* CaB2C2 (I4/mcm, no. 140): HSE06 calculated Eg (direct) 1.68 eV
* monoclinic ZrO2 (P21/c): r²SCANh calculated Eg (direct) 5.09 eV, bandgap calculated with spin–orbit coupling (SOC) 5.05 eV, theoretical density 5.81 g/cm³, E_hull (compound itself excluded from the hull) -370 meV/atom; vs measured: smallest direct gap 5.3 eV (monoclinic, electron energy loss spectroscopy), band gap 5.5 eV, density 5.73 g/cm³ (monoclinic, free from Hf)
* BeMgS2 (I-42d, no. 122): HSE06 calculated Eg (direct) 4.18 eV
* barium zinc oxysulfide (Cmcm, no. 63): HSE06 calculated Eg (direct) 3.69 eV
* TaBiCaO5 (Pbca, no. 61): HSE06 calculated Eg (direct) 4.36 eV
* AlGaBeTe4 (I-4, no. 82): HSE06 calculated Eg (direct) 2.45 eV
* Mg3Cs2Te4 (Ibam, no. 72): HSE06 calculated Eg (direct) 3.40 eV
* zinc-blende beryllium polonide (F-43m, no. 216): HSE06 calculated Eg (direct) 2.53 eV
* Mg2Si2Sb3P (C2): r²SCANh calculated Eg (direct) 1.52 eV, bandgap calculated with spin–orbit coupling (SOC) 1.43 eV, theoretical density 3.81 g/cm³, E_hull (compound itself excluded from the hull) 103 meV/atom
* Cd2ZnSe2S (Imm2): HSE06 calculated Eg (direct) 1.74 eV, theoretical density 5.17 g/cm³, E_hull (compound itself excluded from the hull) 37 meV/atom
* GeW2O8 (P2/c, no. 13): HSE06 calculated Eg (direct) 4.38 eV, theoretical density 7.67 g/cm³, E_hull (compound itself excluded from the hull) 133 meV/atom
* AlSiO3 (P-31m, no. 162): HSE06 calculated Eg (direct) 7.25 eV
* Sn2TiO4 (P4_2/mbc, no. 135): HSE06 calculated Eg (direct) 1.95 eV, bandgap calculated with spin–orbit coupling (SOC) 1.91 eV; vs measured: band gap 1.5 eV (powder, surface photovoltage spectroscopy)
* GaZnAgSe3 (Cm, no. 8): HSE06 calculated Eg (direct) 1.10 eV, bandgap calculated with spin–orbit coupling (SOC) 1.05 eV, theoretical density 5.42 g/cm³, E_hull (compound itself excluded from the hull) 21 meV/atom
* sodium selenate (P2_1/c, no. 14): HSE06 calculated Eg (direct) 3.69 eV
* Nb2Mn4O9 (P-3c1, no. 165): HSE06 calculated Eg (direct) 3.41 eV, bandgap calculated with spin–orbit coupling (SOC) 3.40 eV